Computed values

At the optB86b-vdW level, ZrS3 (P21/m) shows a formation energy per atom of -1.3 eV atom⁻¹. As measured, ZrS3 (P21/m) has a formation enthalpy of -619.8 kJ/mol (powder, assessed value from Chemical Thermodynamics of Zirconium).

At the PBE+D3 level, inyoite (CaB₃O₃(OH)₅·4H₂O) shows a formation energy per atom of -1.6 eV atom⁻¹.

At the HSEsol level, wittichenite BiCu₃S₃ shows a formation energy per atom of -0.3 eV atom⁻¹. In experiments on it, the formation enthalpy is -209.9 kJ/mol (298 K, EMF).

At the PET-OMat (a learned potential that was trained on PBE), at its own relaxed structure and not DFT's level, CaC2-type BaC₂ shows a formation energy per atom of 0.1 eV atom⁻¹. In experiments on it, the formation enthalpy is -18 kcal/mol (298 K).

According to vdW-DF3-opt2, Tl₂CdSnSe₄ (#121) has a formation energy per atom of -0.4 eV atom⁻¹.

At the rVV10 level, SbSeI (#62) shows a formation energy per atom of -0.3 eV atom⁻¹. In the lab, SbSeI (Pnma) shows a formation enthalpy of -22.3 kcal/mol (vapour pressure measurement).

At the r2SCAN+D3 level, Nd₂Ti₂O₇ (#4) shows a formation energy per atom of -3.6 eV atom⁻¹.

At the DFT-LDA level, KAg2PS4 (I-42m) shows a formation energy per atom of -0.5 eV atom⁻¹.

According to AM05, Ti₂AlN (#194) has a formation energy per atom of -1.2 eV atom⁻¹.

According to DFT (PBE), YAg2 (I4/mmm) has a formation energy per atom of -0.3 eV atom⁻¹. When it is measured, the formation enthalpy is -79.8 kJ/mol (high-temperature direct synthesis calorimetry).

According to PBE+D3, Cu3Au-type HfRh₃ has a formation energy per atom of -0.7 eV atom⁻¹.

According to r2SCAN+rVV10, Pd₂HfGa (#225) has a formation energy per atom of -0.8 eV atom⁻¹.

At the hybrid DFT (HSE06) level, β-Ba₂TiO₄ shows a formation energy per atom of -3.1 eV atom⁻¹. As measured, it has a formation enthalpy of -2243 kJ/mol.

According to PET-OMat (a learned potential that was trained on PBE), at its own relaxed structure and not DFT's, C14 ScMn2 (P63/mmc) has a formation energy per atom of -0.1 eV atom⁻¹.

According to HSEsol, delta-TaN has a formation energy per atom of -1.1 eV atom⁻¹. As measured, TaN (hexagonal) has a formation enthalpy of -252.5 kJ/mol.

At the PBE+D3 level, NaInO₂ (#166) shows a formation energy per atom of -1.7 eV atom⁻¹.

At the rev-vdW-DF2 level, wurtzite ZnS (P63mc) shows a formation energy per atom of -0.9 eV atom⁻¹. Measurements on ZnS (F-43m) find a formation enthalpy of -206.1 kJ/mol.

According to r2SCAN0, Heusler Rh₂MnSn (#225) has a formation energy per atom of -0.9 eV atom⁻¹.

According to DFT-LDA, ZrI3 (Pmmn) has a formation energy per atom of -1.0 eV atom⁻¹. In experiments on ZrI3 (phase not stated), the formation enthalpy is -1.0299 eV/atom (298 K).

According to DFT (PBE), zinc-blende CuCl (#216) has a formation energy per atom of -0.4 eV atom⁻¹. In the lab, CuCl (F-43m) shows a formation enthalpy of -137.2 kJ/mol.

According to revPBE+D3, LiAl(PO₄)(OH) (#2) has a formation energy per atom of -2.3 eV atom⁻¹.

At the r2SCANh level, MnSn₂ (#140) shows a formation energy per atom of 0.1 eV atom⁻¹. As measured, it has a formation enthalpy of -27.4 kJ/mol (tetragonal, 298 K).

According to vdW-DF2, Laves phase CsBi₂ (#227) has a formation energy per atom of -0.4 eV atom⁻¹.

At the DFT (r2SCAN) level, orthorhombic GeS (#62) shows a formation energy per atom of -0.3 eV atom⁻¹. Experimentally, it has a formation enthalpy of -69 kJ/mol (orthorhombic).

At the DFT (PBEsol) level, Cr₅Si₃ (#140) shows a formation energy per atom of -0.4 eV atom⁻¹. In the lab, it shows a formation enthalpy of -64 kcal/mol (298 K).

At the hybrid DFT (HSE06) level, matlockite-type BiOI (remark: it relaxed far from the starting structure) shows a formation energy per atom of -0.9 eV atom⁻¹.

At the optB86b-vdW level, alpha-TeO₂ shows a formation energy per atom of -1.1 eV atom⁻¹. Measurements on it find a formation enthalpy of -77.3 kcal/mol, or -1.12 eV/atom (298 K).

According to r2SCAN0, AgI (#216) has a formation energy per atom of -0.5 eV atom⁻¹. In the lab, it shows a formation enthalpy of -14.91 kcal/mol (zinc blende (γ)).

At the r2SCAN+U level, triclinic CuWO₄ shows a formation energy per atom of -1.7 eV atom⁻¹. As measured, CuWO4 (P-1) has a formation enthalpy of -1105 kJ/mol (298 K).

According to DFT (PBEsol), half-Heusler TiCoSb (F-43m) has a formation energy per atom of -0.7 eV atom⁻¹.

At the hybrid DFT (HSE06) level, Cs₃Nb₂AsSe₁₁ (#9) shows a formation energy per atom of -0.9 eV atom⁻¹.

At the hybrid DFT (HSE06) level, α-Li₃N shows a formation energy per atom of -0.4 eV atom⁻¹. When it is measured, the formation enthalpy is -164.6 kJ/mol (298 K).